Simulation summary

Cd2Zn4S3Te3 in Cm
functional: PBEsol0
theoretical electronic band gap: 2.01 eV

Te2GeO6 in P21/c, (010) surface, 13.8 Å film
functional: revPBE+D3(BJ)
E_vac − E_CBM: 4.06 eV

ordered InSe0.5S0.5 in R3m, ultrathin sheet, N = 2 layers
functional: r2SCAN+D3(BJ)
remark: doubtful
E_vac − E_CBM: 4.68 eV

PdAuSn8 in C222
functional: GGA-PBEsol
DOS within ~0.2 eV of E_F: 0.386 states/eV per atom
polycrystalline shear modulus in the Voigt-Reuss-Hill approximation: 22.89 GPa
Hill Young's modulus E_H: 61.48 GPa

In5GaTe2Se4 in Cm
functional: PBE+D3(BJ)
average interlayer spacing: 8.383 Å

Al6N5P in P3m1
functional: GGA-PBEsol
DOS within ~0.4 eV of E_F: 0.081 states/eV per atom

ScSbSTe2 in R3m, sheet, 3 layers
functional: LDA (VWN)
density of states at the Fermi level: 0.206 states/eV per atom

ordered Sb2Te0.5S2.5, ultrathin sheet
functional: DFT-LDA
E_mix (reference: Sb2Te3 and Sb2S3 sheets of the same type): 23.83 meV per atom

L11 PtPd in R-3m, (11-20) surface, 9.6 Å film
functional: GGA-PBEsol
DOS within ~0.2 eV of E_F: 1.921 states/eV per atom

Mg5In in P-62m
functional: r²SCAN
remark: doubtful
DOS within ~0.2 eV of E_F: 0.415 states/eV per atom

CrSi2 in I4/mmm, vanadium replacing Cr, site fraction 1/9
functional: vdW-DF
remark: doubtful
DOS within ~0.4 eV of E_F: 0.216 states/eV per atom

ordered Sb2Se1.5Te1.5 in C2/m, ultrathin sheet, N = 2 layers
functional: HSE
theoretical smallest direct gap: 0.575 eV

Mo2SeTe3 in Pmn21
functional: rev-vdW-DF2
V/N: 24.4 Å3/atom

ordered In0.8Ga0.2As in Imm2
functional: SevenNet-0 (machine-learned potential)
remark: without LO-TO splitting
highest optical phonon frequency at Γ: 215 cm⁻¹
lab value: In0.8Ga0.2As (alloy, F-43m): highest zone-centre phonon 250 cm⁻¹ (far-infrared reflectivity)

MgZnSSe in P3m1, (11-20) surface, 4.0 Å film
functional: GGA-PBE
E_vac − E_CBM: 3.27 eV

La2YH6F3 in R-3m
functional: revPBE
remark: doubtful: it includes the strain energy of another functional's geometry
enthalpy of mixing ΔH_mix from the P6/mmm end members LaH2F and YH2F: 4.631 meV per atom

wurtzite AlP in P63mc
functional: GGA-PBEsol
V/N: 20.4 Å3/atom

fluorite-type PtAl2 in Fm-3m
functional: GGA-PBEsol
DOS within ~0.4 eV of E_F: 0.381 states/eV per atom

ordered Sc0.5In0.5N in R-3m, neutral N vacancy defect (VN) (next to 6 In), 32-atom supercell
functional: GGA-PBE
mean outward NN displacement Δr around the defect: 0.012 Å
largest displacement magnitude among host-lattice atoms: 0.019 Å

Mg5ZnCdSe7 in Imm2
functional: r²SCAN
lattice parameter a: 3.870 Å
cell parameter along the b axis: 5.490 Å
lattice parameter c: 27.14 Å

rock-salt TaC in Fm-3m, neutral C vacancy, 32-atom cell, Ta-rich
functional: GGA-PBEsol
remark: doubtful
E_f: -0.85 eV

monoclinic HfO2 in P21/c, (010) surface, 7.8 Å film
functional: GGA-PBEsol
average nearest-neighbor distance ⟨d_NN⟩: 2.008 Å
film thickness t from the outermost nuclear positions: 6.748 Å
shortest nearest-neighbor distance: 1.913 Å

CoNi3 in I4/mmm, neutral Co-on-Ni antisite defect (CoNi) (site 1 of 2), 32-site supercell, μ_Ni at the Ni-rich limit
functional: MACE-MPA-0 (machine-learned potential)
E_f: 0.04 eV

Pb3C2Ge in P3m1
functional: GGA-PBE
DOS within ~0.2 eV of E_F: 0.243 states/eV per atom